| crystal | symmetry | system | method | remark | result | lab value |
|---|---|---|---|---|---|---|
| rhombohedral ordered In0.5Ga0.5AlO3 | #146 | - | PBE | without LO-TO splitting | highest Γ-point phonon frequency 665 cm⁻¹ | - |
| SiC | Amm2 | +2% biaxial strain in the (001) plane | PET-OMAD-S (machine-learned potential) | - | strain energy 9.248 meV/atom; average in-plane stress (tensile positive) 6.562 GPa | - |
| trigonal FeCoCu | #156 | - | EAM (force field) | - | average volume per atom 12 Å³ per atom | - |
| rhombohedral InBSb2 | #146 | - | PBE+D3(BJ) | - | average volume per atom 24 Å³ per atom | - |
| tetragonal Cs3MnBr5 | #140 | - | r2SCAN | doubtful | electron effective mass m* 6.52 m_e | - |
| hexagonal ordered AlSe0.5S0.5 | #187 | - | PBE0@PBE | - | theoretical band gap Eg 2.7 eV | - |
| monoclinic SnGe4Si | #5 | - | GFN1-xTB (tight binding) | - | Debye temperature derived from elastic moduli 286.4 K | - |
| monoclinic Ge2SeSO6 | #6 | - | HSE06@PBE | - | theoretical direct band gap 3.978 eV | - |
| monoclinic WTi3Si4 | #6 | +0.5% uniaxial strain along [100] | PBEsol | - | electronic DOS in a window of about ±0.2 eV centered on the Fermi energy 0.562 states/eV per atom; strain energy 0.291 meV/atom; uniaxial stress (+ tensile, − compressive) 1.417 GPa | - |
| cubic LiCr7O12 | #204 | - | r2SCAN | - | highest spin moment of any atom 2.990 μB | - |
| trigonal YNdO3 | #156 | at 2 GPa | PBE | - | average volume per atom 14 Å³ per atom | - |
| Gd2O3 | P-4m2 | - | PBEsol | - | enthalpy of formation -3.4 eV atom⁻¹ | Gd2O3 (body-centred cubic, Ia-3): formation enthalpy -433.9 kcal/mol, or -3.763 eV/atom (298.15 K) |
| trigonal ordered GaTe0.25Se0.5S0.25 | #156 | - | r2SCAN+D4 | - | min. optical phonon freq. at Γ (imag. as negative) 17.88 cm⁻¹ | - |
| tetragonal FeAu7 | #139 | -2% uniaxial strain along [110] | PBEsol | - | magnetic moment 0.0 μ_B/atom | - |
| Bi2OSe2 | - | freestanding sheet | PBE | - | average nearest-neighbor distance 2.607 Å; vertical height h between the lowest and highest atoms 12.24 Å; cell parameter a 4.051 Å; average distance from the Se site to its first coordination shell 2.890 Å | - |
| AlTaO4 | Cmmm | - | MACE-MPA-0+D3(BJ) (machine-learned potential) | - | average volume per atom 10 Å³ per atom | AlTaO4 (C2/m): volume 11.73 Å³/atom (diffraction) |